{"compound": "tetragonal zinc germanate", "space_group": "I-42d", "method": "PET-OMat-S (machine-learned potential)", "mean atomic volume [Å3/atom]": 12.6, "observed": "Zn2GeO4 (R-3): volume = 13.41 Å³/atom (diffraction)"}
{"compound": "trigonal Ga3InP3As", "space_group": "P3m1", "method": "GGA-PBEsol", "mean atomic volume [Å3/atom]": 22.0}